Simulation summary

| formula | space group | case | theory | V/N [A^3/atom] | lab value |
|---|---|---|---|---|---|
| ordered In0.5Ga0.5Se | I222 | biaxially strained by -1% in the (001) plane | PBE | 26 | - |
| NaNbO3 | Amm2 | - | MACE-MPA-0 (machine-learned potential) | 13 | NaNbO3 (Pbcm): volume 11.88 Å³/atom (diffraction) |
| GdCuO2 | Ibam | - | PBE+U | 14 | - |
| Ti2CN | R-3m | pressurized to 5 GPa | PBEsol | 9 | - |
| WSSe | P-3m1 | - | LDA | 19 | - |
| ZnHgSSe | P3m1 | pressurized to 1.5 GPa | PBE | 24 | - |
| Ge2Bi2Te5 | Cm | - | optB88-vdW | 35 | - |
| WGe2 | I4/mmm | -1.5% strain applied along the [001] axis | MACE-MPA-0 (machine-learned potential) | 15 | - |
| CaCdC2O6 | R-3 | - | LDA | 11 | - |
| MoRu | P-6m2 | - | r²SCAN | 15 | - |
| Y2ScGaN4 | R3m | - | r²SCAN | 12 | - |
| rutile SnO2 | - | - | PBEsol | 12 | volume 11.92 Å³/atom (diffraction) |
| MgVAsO6 | Cm | - | r²SCAN | 12 | - |
| TiC3O8 | C2/m | - | MACE-MPA-0 (machine-learned potential) | 10 | - |
| zinc-blende BP | F-43m | -2% uniaxial strain along [110] | r²SCAN | 12 | unstrained BP (F-43m): volume 11.68 Å³/atom (diffraction) |
| YAlO3 | I4/mcm | - | r²SCAN | 10 | YAlO3 (P63/mmc): volume 12.34 Å³/atom (diffraction) |